First-principles data

In experiments on WTe2 (Pmn21), a = 6.282, c = 14.07 Å (Td orthorhombic, 300 K, powder XRD, on the paper's own axes) and the density is 9.4 g/cm³. Calculations on WTe2 in #31 with PBE+D3(BJ) yield a lattice constant a of 3.477 Å, a lattice constant b of 6.255 Å, a lattice constant c of 13.57 Å, a density of 9.880 g/cm³, a mean distance to the nearest neighbour of 2.741 Å and a mean spacing of the layers of 6.786 Å.

With DFT (PBEsol), we obtain for the (110) surface of rock-salt ScS in Fm-3m (3.6 Å film) a work function of 3.16 eV.

With DFT-LDA, we obtain for Ir substituting for Pt in NiPt in R-3m (1 in 16) a lattice constant a of 2.663 Å, a lattice constant c of 12.42 Å, a mean distance from the doped site to its 12 nearest neighbours of 2.600 Å and a change in volume per atom of -0.247 %.

When CdTeMoO6 (P-421m) is measured, the band gap is 3.59 eV (tetragonal). Calculations on CdTeMoO6 in P-421m with PBE0@PBE yield a theoretical smallest direct gap of 5.482 eV.

Calculations on a neutral Se vacancy in YSe in I4/mmm (under -2% of biaxial strain in the (001) plane, 32-atom cell) with DFT (PBEsol) yield a mean outward shift of the defect site's first shell of neighbours of -0.043 Å and a largest shift of a host atom of 0.066 Å.

Measurements on SnO (P4/nmm) find an electron affinity of 3.8 eV (printed film about 4 nm thick, UPS). Calculations on a sheet of alpha-SnO in P4/nmm (2 layers) with PBEsol+D3(BJ) yield an electron affinity of 3.49 eV.

Calculations on the (001) surface of InGaBi2 in P-4m2 (19.0 Å film) with DFT (PBEsol) (remark: doubtful: the k-mesh, or the interpolation on it, may be too coarse) yield a work function of 4.21 eV.

Calculations on the La4N2S3 (100) surface in #58 (13.6 Å thick film) with DFT (PBE) (remark: doubtful: the cells may differ in a second way, such as a distortion that only some of them made, so their differences needn't come from the stated change) yield an electron affinity of 2.52 eV.

Calculations on the (100) surface of MnVP2 in Pmn21 (9.2 Å film) with PET-OMat-S (machine-learned potential) yield a surface energy of 1.86 J/m2.

As measured, bulk PdSi (B31, Pnma) has a band gap of 0 eV (a metal, no gap). With DFT (PBEsol), we obtain for the orthorhombic PdSi (010) surface (10.4 Å thick film) a theoretical band gap of 0.00 eV.

Calculations on a substitutional Mn impurity at the Mg site (Mn_Mg) in NiAs-type MgS in #194 (substituted fraction x = 1/18) with PET-OMat-S (machine-learned potential) yield a substitution energy of 1.84 eV.

With DFT-LDA, we obtain for the RuCuAl4 (100) surface in #97 (5.9 Å thick film) a density of states within about 0.2 eV of the Fermi level of 0.628 states/eV per atom.

With DFT (PBE), we obtain for neutral Sn on the Pb site (Sn_Pb) in Pb2TiSnO6 in #38 (30 atoms/cell) a mean outward shift of the defect site's first shell of neighbours of 0.009 Å and a largest shift of a host atom of 0.178 Å.

With RPBE, we obtain for D019 Ni3Sn (remark: doubtful) a density of states within about 0.2 eV of the Fermi level of 0.582 states/eV per atom.

With DFT (PBEsol), we obtain for ZnCdTi3O8 in #160 a hole mass (harmonic mean over directions) of 1.933 m_e and an energy of mixing from Zn2Ti3O8 and Cd2Ti3O8 in the R-3m structure of 16.55 meV/atom.

Calculations on a substitutional Ta impurity at the vanadium site (Ta_V) in half-Heusler VCoSb (substituted fraction x = 1/8) with SCAN (remark: doubtful: it includes the strain energy of another functional's geometry) yield a substitution energy of -0.22 eV.